Calculated properties

TiFeTe [F-43m]; r²SCAN (remark: without LO-TO splitting); highest-frequency Γ mode without LO–TO splitting: 268 1/cm
SrCaGe₂Se₄ [#10]; PBEsol (remark: without LO-TO splitting); highest-frequency Γ mode without LO–TO splitting: 206 1/cm
Ta₅Ni₂ [#139]; r²SCAN (remark: without LO-TO splitting); highest-frequency Γ mode without LO–TO splitting: 216 1/cm
MgCu₂Zn [#123]; PBEsol (remark: without LO-TO splitting); highest-frequency Γ mode without LO–TO splitting: 308 1/cm
LuWO₄ [#13]; MACE-MPA-0 (machine-learned potential) (remark: without LO-TO splitting); highest-frequency Γ mode without LO–TO splitting: 705 1/cm
Ti4Pt [R-3m]; PBEsol (remark: without LO-TO splitting); highest-frequency Γ mode without LO–TO splitting: 260 1/cm
WSnS₂Se₂ [#187]; rVV10 (remark: without LO-TO splitting); highest-frequency Γ mode without LO–TO splitting: 390 1/cm
α-SnS [Pnma]; HSE06 (remark: without LO-TO splitting); highest-frequency Γ mode without LO–TO splitting: 299 1/cm
SrPt₂Ag₃ [#191]; BEEF-vdW (remark: without LO-TO splitting); highest-frequency Γ mode without LO–TO splitting: 209 1/cm
K₂LiGaF₆ [#225]; r²SCAN (remark: without LO-TO splitting); highest-frequency Γ mode without LO–TO splitting: 542 1/cm
NaBrCl₂ [#194]; r²SCAN (remark: without LO-TO splitting); highest-frequency Γ mode without LO–TO splitting: 311 1/cm
CaCu4Sn [F-43m]; PBEsol (remark: without LO-TO splitting); highest-frequency Γ mode without LO–TO splitting: 266 1/cm
TlGeI3 [R-3], on the lattice of TlSnI3; PBEsol (remark: without LO-TO splitting); highest-frequency Γ mode without LO–TO splitting: 152 1/cm
Pd4Mg3In5 [P-43m]; PBEsol (remark: without LO-TO splitting); highest-frequency Γ mode without LO–TO splitting: 227 1/cm
Si₂C₃ [#119]; PBEsol (remark: without LO-TO splitting); highest-frequency Γ mode without LO–TO splitting: 1008 1/cm
Li₂GeSe₃ [#44]; PET-OMAD-S (machine-learned potential) (remark: without LO-TO splitting); highest-frequency Γ mode without LO–TO splitting: 370 1/cm
ZnSiSb₂ [#33]; PBEsol (remark: without LO-TO splitting); highest-frequency Γ mode without LO–TO splitting: 346 1/cm
double perovskite Ba₂ZnWO₆, ε_biax = +3.6% in the (110) plane, all other strains zero; PBEsol (remark: without LO-TO splitting); highest-frequency Γ mode without LO–TO splitting: 753 1/cm; vs expt.: unstrained Ba2ZnWO6 (Fm-3m): highest zone-centre phonon = 822 cm⁻¹ (powder, Raman)
FeCo₄Mn [#156]; r²SCAN (remark: without LO-TO splitting); highest-frequency Γ mode without LO–TO splitting: 301 1/cm
SrPtSn2Si [I4mm]; r²SCAN (remark: without LO-TO splitting); highest-frequency Γ mode without LO–TO splitting: 357 1/cm
Sr₃TiAl₂O₉ [#164], ε_biax = +1% in the (0001) plane, all other strains zero; r²SCAN (remark: without LO-TO splitting); highest-frequency Γ mode without LO–TO splitting: 735 1/cm
AgCu₂AsTe₄ [#121]; PBEsol (remark: without LO-TO splitting); highest-frequency Γ mode without LO–TO splitting: 193 1/cm
RbVBr₆ [#12], using the CsVBr₆ cell parameters; HSE06 (remark: without LO-TO splitting); highest-frequency Γ mode without LO–TO splitting: 250 1/cm
Y₂Sc₂AlN₅ [#160], uniaxially strained by -2% along [11̄00]; PBEsol (remark: without LO-TO splitting); highest-frequency Γ mode without LO–TO splitting: 648 1/cm
MoSSe [#11], using the SnSSe cell parameters; r2SCAN+rVV10 (remark: without LO-TO splitting); highest-frequency Γ mode without LO–TO splitting: 281 1/cm; vs expt.: MoSSe (Janus 2H-type monolayer, P3m1): highest zone-centre phonon = 441 cm⁻¹ (monolayer, 298 K, Raman)
Ta₄GaInC₂ [#187]; PBEsol (remark: without LO-TO splitting); highest-frequency Γ mode without LO–TO splitting: 682 1/cm
Na₂TiCrS₄ [#10]; MACE-MPA-0 (machine-learned potential) (remark: without LO-TO splitting); highest-frequency Γ mode without LO–TO splitting: 306 1/cm
SrSF₆ [#5]; PET-MAD-S 1.6+D3(BJ) (machine-learned potential) (remark: without LO-TO splitting); highest-frequency Γ mode without LO–TO splitting: 777 1/cm
LiRhTe₂ [#166]; r²SCAN (remark: without LO-TO splitting); highest-frequency Γ mode without LO–TO splitting: 196 1/cm
Mo₂Ru₄IrAl [#166]; PBEsol (remark: without LO-TO splitting); highest-frequency Γ mode without LO–TO splitting: 467 1/cm
Hf₃C [#71], using the Ti₃C cell parameters; PBEsol (remark: without LO-TO splitting); highest-frequency Γ mode without LO–TO splitting: 821 1/cm
BCl [#137], at 1 GPa; LDA (remark: without LO-TO splitting); highest-frequency Γ mode without LO–TO splitting: 1406 1/cm; vs expt.: BCl (P42/nmc) at ambient pressure: highest zone-centre phonon = 1302 cm⁻¹ (Raman and infrared spectroscopy)